First-principles data

When In3Al3Sb4As2 (Cm) is calculated with DFT-PBE, the average volume per atom is 31.0 Å³/atom.
When Pd3Cu intermetallic (#139) is calculated with MACE-MPA-0 (machine-learned potential), the average volume per atom is 14.7 Å³/atom.
When strontium titanate (SrTiO3) (#160) is calculated with DFT-PBE, the average volume per atom is 12.3 Å³/atom. Measurements on SrTiO3 (Pm-3m) find a volume of 11.91 Å³/atom (diffraction).
When aluminum phosphate (AlPO4) (#82) is calculated with DFT-PBEsol, the average volume per atom is 15.6 Å³/atom. Measurements on AlPO4 (P3221) find a volume of 12.88 Å³/atom (298 K, diffraction).
We ran DFT-r2SCAN on W3Au intermetallic (#225) and found that its average volume per atom is 16.4 Å³/atom.
When In2Ga3As4Sb (#8) is calculated with DFT-PBEsol, the average volume per atom is 26.0 Å³/atom.
We ran DFT-PBEsol on K3B2TaNb2O12 (#38) and found that its average volume per atom is 13.1 Å³/atom.
When gallium aluminum arsenide (GaAlAs2) (#8) is calculated with PET-MAD-S 1.6 (machine-learned potential), the average volume per atom is 22.9 Å³/atom.
When Fe2Co3 intermetallic (#139) is calculated with EAM (force field), the average volume per atom is 11.3 Å³/atom.
When IrCoAl2 intermetallic (#225) is calculated with MACE-MPA-0 (machine-learned potential), the average volume per atom is 12.8 Å³/atom.
We ran DFT-PBE on aluminum tantalum niobium oxide (Al2TaNbO8) (#71) and found that its average volume per atom is 10.6 Å³/atom.
When cesium potassium chloride (CsKCl2) (#123) is calculated with DFT-r2SCAN, the average volume per atom is 31.8 Å³/atom.
When Cs2PtI6 (Fm-3m) is calculated with PET-MAD-S 1.6 (machine-learned potential), the average volume per atom is 42.4 Å³/atom. Experiment gives it a volume of 38.59 Å³/atom (diffraction).
When Mg3NP (#62) is calculated with PET-OMAD-S (machine-learned potential), the average volume per atom is 14.4 Å³/atom.
We ran MACE-MPA-0 (machine-learned potential) on magnesium cadmium zinc oxide (MgCdZn2O4) (#139) and found that its average volume per atom is 11.0 Å³/atom.
When TiV2MoO8 (P-1) is calculated with DFT-PBEsol, the average volume per atom is 10.2 Å³/atom.
We ran SevenNet-l3i5 (machine-learned potential) on Cd3SSeTe (#8) and found that its average volume per atom is 30.5 Å³/atom.
When MgZnGe2O6 (#15) is calculated with DFT-PBE, the average volume per atom is 11.6 Å³/atom.
When BeCo intermetallic (#221) is calculated with DFT-PBEsol, the average volume per atom is 8.4 Å³/atom. Measurements on it find a volume of 8.85 Å³/atom (diffraction).
We ran GFN1-xTB (tight binding) on Sn2GeSi (#156) and found that its average volume per atom is 27.6 Å³/atom.
We ran MACE-MPA-0 (machine-learned potential) on SbPbAsO6 (#149) and found that its average volume per atom is 14.3 Å³/atom.
When Ti2GeSi3 (C2) is calculated with MACE-MPA-0 (machine-learned potential), the average volume per atom is 14.5 Å³/atom.
We ran DFT (LDA) on boron nitride (BN) (#187) and found that its average volume per atom is 8.7 Å³/atom. As measured, BN (F-43m) has a volume of 5.91 Å³/atom (diffraction).
We ran PET-OMAD-S+D3(BJ) (machine-learned potential) on 4H-SnS2 (P63mc) and found that its average volume per atom is 21.1 Å³/atom.